Computed values

Ga3PAsSb (space group Imm2, no. 44) by GW (G0W0@PBE) => calculated direct band gap 1.046 eV
L12 ScAl3 by LDA => lowest zone-center optical phonon frequency (negative if imaginary) 246.1 cm⁻¹
Li3Al2 (space group R-3m, no. 166), ε_biax = +3% in the (0001) plane by GGA-PBEsol => cell parameter a 4.575 angstrom, unit-cell parameter c 14.09 angstrom, theoretical density 1.459 g/cm³, avg. NN distance r_NN 2.766 angstrom, minimum first-shell coordination distance d_min of Li 2.743 angstrom, longest Li–neighbour distance in the first coordination sphere 3.284 angstrom [measured: unstrained Li3Al2 (R-3m): a = 4.482, c = 14.18 Å (powder X-ray diffraction)]
InGa3Se3S (space group P3m1, no. 156) by LDA (VWN) => calculated direct band gap 0.513 eV
Mg3Bi2 (space group P-3m1, no. 164), lattice fixed to that of Mg3Sb2 by r²SCAN (remark: without LO-TO splitting) => ω_max(Γ) 255 cm⁻¹
HfSn3S8 (space group Cmmm, no. 65), at p = 1.5 GPa by r²SCAN => V/N 22.4 Å3/atom
HfO2 (space group P42/nmc), +1.5% uniaxial strain along [001] by GW (G0W0@PBE) => calculated E_gap 6.34 eV [measured: unstrained HfO2 (phase not stated): band gap 5.5 eV]
ZnHgSSe (space group R3m, no. 160), lattice fixed to that of CdHgSSe by HSE => calculated E_gap 0.94 eV
In2GaAlSb4 (space group P1, no. 1) by PET-OMat-S (machine-learned potential) => Hill shear modulus 21.74 GPa, E_VRH 55.24 GPa, frequency of the highest optical mode at Γ in the computed cell 289.8 cm⁻¹, energy difference ΔE with respect to the Pm ordered configuration 0.531 meV atom⁻¹
Ba2MgBr6 (space group P-3m1) by PET-MAD-S 1.6 (machine-learned potential) => lowest zone-center optical phonon frequency (negative if imaginary) -152.8 cm⁻¹
Pb4S2SeTe (space group R3m, no. 160) by MACE-MPA-0 (machine-learned potential) => elastic stiffness c44 31.00 GPa
half-Heusler TaFeSb (space group F-43m) by GGA-PBE => elastic stiffness c44 77.50 GPa, Voigt-Reuss-Hill Poisson ratio ν_VRH 0.281, longitudinal wave velocity of the polycrystalline aggregate 5.121 km s⁻¹, S-wave velocity of the polycrystalline material 2.826 km s⁻¹, Debye temperature (elastic) 360.4 K
Ga5P3As2 (space group R3m), +2.4% biaxial strain in the (0001) plane by PET-MAD-S 1.6+D3(BJ) (machine-learned potential) => V/N 21.7 Å3/atom
Ga2B2N3P (space group P3m1, no. 156) by GGA-PBEsol => cell parameter a 3.044 angstrom, unit-cell parameter c 10.10 angstrom, theoretical density 4.796 g/cm³, avg. NN distance r_NN 1.712 angstrom
LaBiAl2O6 (space group P-3m1, no. 164) by HSE06@PBE => calculated E_gap 3.27 eV
Fe2Co3Ni3 (space group Pmmm, no. 47) by EAM (force field) => B_0 161 GPa